Calculated properties

Formula, Symmetry, Case, Functional, Remark, Result, measured
CrTa₂Si₆, C222, -, PBE, -, volume 13.9 Å³/atom, -
CuBa₂Te₃, P6̄, -, MS2, doubtful: it includes the strain energy of another functional's geometry, energy of formation -0.82 eV/atom, -
AlGa₃In₂N₆, Cm, -, SevenNet-l3i5 (machine-learned potential), -, lowest optical phonon at the zone centre (negative if imaginary) 91.61 cm⁻¹, -
argutite (GeO₂), -, -, PBEsol, -, elastic constant C44 142.2 GPa; Poisson's ratio (Hill average) 0.257; longitudinal speed of sound in a polycrystal 8.152 km/s; transverse speed of sound in a polycrystal 4.659 km/s; elastic Debye temperature 729.7 K, "C44 = 161.5 GPa (single crystal, ultrasonics), Poisson's ratio = 0.26 (tetragonal, isotropic average), longitudinal speed of sound = 8.56 km/s (rutile, 298 K), transverse speed of sound = 4.9 km/s (rutile, 298 K), Debye temperature = 773.3 K (rutile, 293 K, from elastic constants, Hill average of single-crystal elastic constants, ultrasonic pulse)"
Co₈WTaTi₂, R3m, +2% biaxial strain parallel to (0001), EAM (force field), -, "energy relative to the unstrained cell 9.535 meV/atom; mean in-plane stress, positive in tension 5.630 GPa", -
NbFe₂BaO₆, R3, -, HSE06, -, net moment 0.10 μB/atom, -
Ba₂SbNbS₆, P3̄m1, in the Ba₂SbNbSe₆ lattice, PBEsol, -, computed band gap 0.37 eV, -
TiSiO₄, F4̄3m, -, AM05, without LO-TO splitting, top optical phonon 1062 cm-1, -
Pd₇PtSi₄, Pmm2, -, PBEsol, -, density 10.37 g/cm³; mean distance to the nearest neighbour 2.451 Å; lattice constant a 3.802 Å; lattice constant b 5.507 Å; lattice constant c 8.049 Å; mean distance from the Pd site to its first shell of neighbours 2.748 Å, -
Cd3Zn3S5Te, P3m1, -, r²SCAN, -, energy of formation -0.78 eV/atom, -
ZnMg₂CdO₄, Amm2, "ε_biax = +2.4% in the (001) plane, all other strains zero", PET-OMAD-S (machine-learned potential), -, "energy relative to the unstrained cell 11.70 meV/atom; mean in-plane stress, positive in tension 5.557 GPa", -
ZrTiC2, P-6m2, -, PBE, -, energy of formation -0.75 eV/atom, -
PdPt₂Fe, P4/mmm, in the FePt₂Ni lattice, PET-OMat-S (machine-learned potential), without LO-TO splitting, top optical phonon 274 cm-1, -
Ag, R3̄m, -, rSCAN, -, computed band gap 0.00 eV, "Ag (Fm-3m): band gap = 0 eV (a metal, no gap)"
Al₂GaScN₄, P3m1, -1% biaxial strain parallel to (0001), PET-OMat-S (machine-learned potential), -, volume 11.7 Å³/atom, -
NiCo₂RuSi₈, Cmmm, +2% biaxial strain parallel to (001), GFN1-xTB (tight binding), doubtful: it relaxed to a cell whose proportions differ from the given one's by over 8%, "energy relative to the unstrained cell 5.567 meV/atom; mean in-plane stress, positive in tension 3.003 GPa", -
Cd, R-3m, -, r²SCAN, -, elastic constant C44 15.15 GPa, -
GaAlP₂, P4̄m2, "ε_biax = -3% in the (001) plane, all other strains zero", PBEsol, -, mean electron mass 0.34 m_e, -
CuAgO, Cmme, -, PBEsol, -, volume 14.6 Å³/atom, -
Zn₂CdS₂Se, P3m1, -1.2% biaxial strain parallel to (0001), PBE, -, computed band gap 0.70 eV, -
CuNb, P4/mmm, -, PET-OMAD-S (machine-learned potential), -, shear modulus (Hill average) 53.53 GPa; Young's modulus (Hill average) 144.9 GPa; elastic constant C11 214.8 GPa; elastic constant C12 161.8 GPa; elastic constant C13 120.0 GPa; elastic constant C33 247.6 GPa, -
VTiO₄, Cmmm, -0.8% biaxial strain parallel to (100), PBEsol, -, lattice constant a 6.459 Å; lattice constant b 6.449 Å; lattice constant c 2.852 Å; density 4.552 g/cm³; mean distance to the nearest neighbour 1.911 Å; shortest distance from V to its first shell of neighbours 1.896 Å, -
Sb₂SeTe₂, -, free-standing 2D crystal, HSE06@PBE, -, computed smallest direct gap 1.254 eV, -
Ru4SiPd, P-6m2, -, WC, -, density of states within about 0.2 eV of the Fermi level 1.402 states/eV per atom; spin polarisation near the Fermi level 4.95 %; largest spin moment on one atom 0.559 μB, -